When Nb2PtCu (space group No. 139) is calculated with PET-OMat-S (machine-learned potential), the bulk modulus is 181 GPa.

We ran BEEF-vdW on Mn2ReFeB4 (space group Pm) and found that its energy of formation is -0.39 eV/atom.

We ran r2SCAN+rVV10 on Ca2MnI6 (space group No. 162) and found that its largest spin moment on one atom is 4.656 μB.

We ran r2SCAN meta-GGA on B2NP (space group No. 156) and found that its lowest optical phonon at the zone centre (negative if imaginary) is 286.6 cm⁻¹, its mean lattice thermal conductivity at 300 K is 37.54 W/(m K), its lattice thermal conductivity across the c axis at 300 K is 32.60 W/(m K), its lattice thermal conductivity along the c axis at 300 K is 47.41 W/(m K) and its mean lattice thermal conductivity at 300 K with a single isotope of each element is 38.83 W/(m K).

When Pb6Bi3IBr2 (space group No. 12) is calculated with TASK, the hole mass (harmonic mean over directions) is 0.112 m_e.

We ran DFT-LDA on antiperovskite Ca3SnO (space group Pm-3m) (+2.25% biaxial strain in the (110) plane, other dimensions held) (remark: without LO-TO splitting) and found that its top optical phonon is 305 cm-1.

When wurtzite-derived Mg2PN3 (biaxial ε_∥ = +2%, (100) plane) is calculated with PET-OMat-S (machine-learned potential), the volume is 11.4 Å³/atom. Measurements on unstrained Mg2PN3 (Cmc21) find a volume of 10.87 Å³/atom (diffraction).

When Mo2SSe2Te (space group No. 6) (under biaxial strain of +2% in the (001) plane, other dimensions fixed) is calculated with rVV10, the calculated band gap is 0.58 eV.

When MnRh2Al3 (space group P4/mmm) (+1.5% biaxial strain in the (001) plane, other dimensions held) is calculated with HISS (remark: doubtful: the cell isn't fully relaxed), the density of states within about 0.2 eV of the Fermi level is 0.285 states/eV per atom, the spin polarisation near the Fermi level is -44.16 %, the largest spin moment on one atom is 4.087 μB, the energy relative to the unstrained cell is 4.194 meV/atom and the mean in-plane stress, positive in tension is 4.341 GPa.

When Cd3HgS2Te2 (space group No. 156) is calculated with r2SCAN+rVV10+SOC, the volume is 29.6 Å³/atom.

We ran r2SCAN meta-GGA on MgZnSn2O6 (space group No. 146) and found that its calculated band gap is 2.73 eV.

When CoNiIr4 (space group No. 123) is calculated with MACE-MPA-0 (machine-learned potential) (remark: without LO-TO splitting), the top optical phonon is 231 cm-1.

When MgZn2Te3 (space group Cmc21) is calculated with HSE06 hybrid DFT, the calculated smallest direct gap is 2.609 eV.

When WMo2S2Se4 (space group No. 8) is calculated with PET-MAD-S 1.6+D3(BJ) (machine-learned potential), the energy of formation is -0.83 eV/atom.

When NiAs-type CrSe is calculated with HSE06 hybrid DFT (remark: not the ground state), the lowest optical phonon at the zone centre (negative if imaginary) is -395.8 cm⁻¹.

We ran PET-MAD-S 1.6 (machine-learned potential) on NbAu3 (space group No. 123) and found that its elastic constant C44 is 42.78 GPa, its Poisson's ratio (Hill average) is 0.371, its longitudinal speed of sound in a polycrystal is 3.424 km/s, its transverse speed of sound in a polycrystal is 1.552 km/s and its elastic Debye temperature is 199.5 K.

When Sr2MgTeO6 (space group No. 12) is calculated with DFT (PBEsol) (remark: without LO-TO splitting), the top optical phonon is 751 cm-1.

We ran HSE06 hybrid DFT on ScTi (space group P-3m1) (4 + 4 superlattice) (remark: doubtful: it includes the strain energy of another functional's geometry) and found that its energy of formation is 0.07 eV/atom.

When BaPbO3 (space group No. 148) is calculated with r2SCAN meta-GGA, the mean electronic relative permittivity is 4.477 and the long-wavelength refractive index (mean over directions) is 2.116.

We ran DFT-LDA on TaWSe3Te (space group No. 156) and found that its density of states within about 0.2 eV of the Fermi level is 0.678 states/eV per atom.

When WPtNi (space group I4mm) is calculated with r2SCAN meta-GGA, the resistivity times mean free path, ρλ (in the basal plane) is 6.468 10⁻¹⁶ Ω m² and the resistivity times mean free path, ρλ (along c) is 9.753 10⁻¹⁶ Ω m².

When CoPtNi4 (space group P2/m) is calculated with HSE06 hybrid DFT (remark: doubtful: it relaxed to a cell whose proportions differ from the given one's by over 8%), the density of states within about 0.4 eV of the Fermi level is 0.343 states/eV per atom, the spin polarisation near the Fermi level is -40.93 % and the largest spin moment on one atom is 2.356 μB.

We ran rVV10 on W3MoSe2Te6 (space group P3m1) (+2.4% uniaxial strain along [1-100], other dimensions held) and found that its calculated smallest direct gap is 0.220 eV.

We ran r2SCAN meta-GGA on Mg3CdGe8 (space group No. 166) and found that its lattice constant a is 7.854 Å, its lattice constant c is 14.33 Å, its density is 4.989 g/cm³ and its mean distance to the nearest neighbour is 2.642 Å.

When ZrTiPd (space group No. 129) (biaxial ε_∥ = +1.6%, (001) plane) is calculated with MACE-MPA-0 (machine-learned potential), the volume is 18.3 Å³/atom.

When antifluorite Li2Te (biaxial ε_∥ = -1.5%, (001) plane) is calculated with r2SCAN meta-GGA (remark: without LO-TO splitting), the top optical phonon is 314 cm-1.

We ran TM on B2 MnPd (space group No. 221) (biaxial ε_∥ = -2.4%, (001) plane) (remark: not the ground state) and found that its net moment is 2.24 μB/atom.

We ran DFT (PBEsol) on Hf5Ru3 (space group P4/mmm) and found that its volume is 17.6 Å³/atom.

When BaAg2Si2 (space group No. 139) is calculated with HSE12s+SOC, the density of states within about 0.2 eV of the Fermi level is 0.327 states/eV per atom.

When Cs2PtF4Cl2 (space group No. 139) (ε = +2% along [001], all other strain components zero) is calculated with DFT (PBEsol) (remark: without LO-TO splitting), the top optical phonon is 553 cm-1.

We ran AM05 on Zr4AsC2S (space group No. 187) and found that its density of states within about 0.2 eV of the Fermi level is 0.410 states/eV per atom.

We ran DFT (PBEsol) on Na2LaBiTe4 (space group No. 10) and found that its lowest optical phonon at the zone centre (negative if imaginary) is 32.36 cm⁻¹, its mean electronic relative permittivity is 9.935 and its long-wavelength refractive index (mean over directions) is 3.152.